Calculated properties

W3NP (I4/mcm) by DFT (LDA) (remark: doubtful: it includes the strain energy of another functional's geometry) -> formation enthalpy -0.22 eV/atom
SrTiIrGa (F-43m) by DFT (LDA) -> directionally averaged hole effective mass (harmonic mean) 0.394 m0
cubic Laves phase NpRu2 by DFT-r2SCAN (remark: doubtful) -> magnetic moment per atom 0.79 μ_B/atom
NaAlSi (P4/nmm), +2% biaxial strain in the (001) plane by DFT-PBEsol (remark: without LO-TO splitting) -> ω_max(Γ) 384 1/cm
Nb3WFe2 (P4/mmm), spins alternating (100) planes by DFT (LDA) (remark: doubtful: it includes the strain energy of another functional's geometry) -> ΔE relative to the FM-initialized calculation -20.09 meV per Fe atom
C12H8AgN5O3 (C2), at 4.5 GPa by r2SCAN+rVV10 -> calculated band-gap energy 1.56 eV
BaMgAg2Ta2O8 (P-3) by N12 -> elastic stiffness coefficient c33 117.0 GPa, elastic stiffness coefficient c44 29.88 GPa, ν (Hill average) 0.347, polycrystalline longitudinal sound velocity 4.140 km/s, transverse acoustic velocity vT in polycrystalline form 2.002 km/s, Debye characteristic temperature from elastic data 275.2 K
Cd6MnTe7 (R3m) by DFT-r2SCAN -> formation enthalpy -0.56 eV/atom
TiPtCo2Si4 (Pm) by DFT-r2SCAN -> mean atomic volume 13.5 Å^3/atom
Ti3Pd5 (P4/mmm), at 15 GPa by vdW-DF3-opt1 -> DOS within ~0.2 eV of EF 0.630 states/eV per atom
AgAlGeS4 (I-4), -2% uniaxial strain along [001] by DFT-HSE06 -> strong optical absorption onset E_onset at 10 μm⁻¹ 3.609 eV, R at 589 nm 18.89 %, refractive index at 589 nm 2.538, optical extinction coefficient at a wavelength of 589 nm 0.000, refractive index at 193 nm 2.848, optical extinction coefficient at a wavelength of 193 nm 1.847
trirutile ZnTa2O6 by B3PW91 -> calculated direct gap Eg,dir 4.719 eV, median optical transition energy 9.056 eV; vs measured: ZnTa2O6 (Pbcn): band gap = 4.36 eV
CH6F6N3As (R-3m) by r2SCAN+D4 -> formation enthalpy -1.29 eV/atom
RhIn3 (P4_2/mnm), at 8 GPa by DFT-r2SCAN -> unit-cell parameter a 6.903 Å, length of lattice vector c 6.925 Å, crystallographic density Dx 9.004 g cm⁻³, mean distance to the closest neighbouring atom 2.604 Å, min. In–1NN distance 2.598 Å, longest In bond length in the first coordination shell 2.707 Å; vs measured: RhIn3 (P42/mnm) at ambient pressure: a = 6.983, c = 7.111 Å (single crystal, single-crystal XRD)
C6Cl2N2S4 (P21/c) by r2SCAN+D3(BJ) -> unit-cell parameter a 3.823 Å, unit-cell edge length b 7.921 Å, length of lattice vector c 15.47 Å, crystallographic density Dx 2.132 g cm⁻³, mean distance to the closest neighbouring atom 1.490 Å, β (conventional cell) 95.95 °; vs measured: a = 3.85, b = 7.958, c = 15.528 Å (293 K, X-ray diffraction, on the paper's own axes)
Fe3IrSi4 (R3) by DFT-HSE06 -> DOS within ~0.2 eV of EF 0.171 states/eV per atom, spin polarization ratio near the Fermi energy 33.57 %, max. atomic spin moment ms 2.068 μ_B